crystal; space group; case; lab value; method; remark; result
CrSiTe3 (chromium silicon telluride); R-3; -; ordered moment 2.8 μB (rhombohedral van der Waals layered, single crystal, for Cr, 2 K, isothermal magnetization); PBE+D3(BJ); -; max. atomic spin moment ms 2.817 μB
LiBO2 (lithium metaborate); P21/c; (010) face, 10.9 Å thick layer; -; r2SCAN meta-GGA; -; surface energy per unit area 0.70 J/m^2
ZrSn2S3Se3; Cm; -; -; rev-vdW-DF2; doubtful: the gap is so narrow that the bands may be inverted; directionally averaged hole effective mass (harmonic mean) 0.423 m0
AuIn4; Ccce; -; -; DFT (PBEsol); -; density of states N(E) averaged over approximately EF ± 0.2 eV 0.396 states/eV per atom
BiSb5S4Te5; P1; neutral Sb vacancy (site 4 of 5), 30-atom cell, from the pure elements; -; PBE+D3(BJ); -; ΔEf 1.62 eV
CsKPtCl3Br3; R3m; (11-20) face, 11.2 Å thick layer; -; DFT (PBE); -; EA 4.94 eV
Janus SnSSe; P3m1; arsenic substituting for sulfur (AsS), 1 of 9 replaced; SnSSe (alloy, P-3m1): band gap 1.59 eV (nanostructure, diffuse reflectance); r2SCAN+D3(BJ); -; "calculated largest energy gap near the Fermi level 0.722 eV; calculated energy of the lowest unoccupied state relative to the highest occupied state 0.000 eV"
Ti (titanium); Fm-3m; -; Ti (P63/mmc): volume 17.66 Å³/atom (diffraction); DFT (PBEsol); -; cell volume per atom 16.6 Å³ per atom